When NdZnAsO (P4/nmm) is measured, the band gap is 1.9 eV (optical) and the optical gap is 1.9 eV (roughly, at an unstated temperature, by optical measurement). When NdZnAsO (space group P4/nmm) is calculated with HSE06 (remark: 4f levels left out), the theoretical E_g (direct) is 1.61 eV and the theoretical SOC-corrected band gap is 1.50 eV.
We ran HSE06 on Ag2HfSi3O9 (space group P63/m) and found that its theoretical E_g (direct) is 4.31 eV, its theoretical SOC-corrected band gap is 4.16 eV, its mass per unit volume is 5.27 g/cm3 and its energy relative to the most stable decomposition products is 29 meV per atom.
When Sc₂Th₃N₆ (space group R3̄c) is calculated with HSEsol, the theoretical E_g (direct) is 2.42 eV, the theoretical SOC-corrected band gap is 2.29 eV, the mass per unit volume is 9.41 g/cm3 and the energy relative to the most stable decomposition products is 77 meV per atom.
When Cd7(BF4)2S6 (space group P-4) is calculated with HSE06, the theoretical E_g (direct) is 2.44 eV.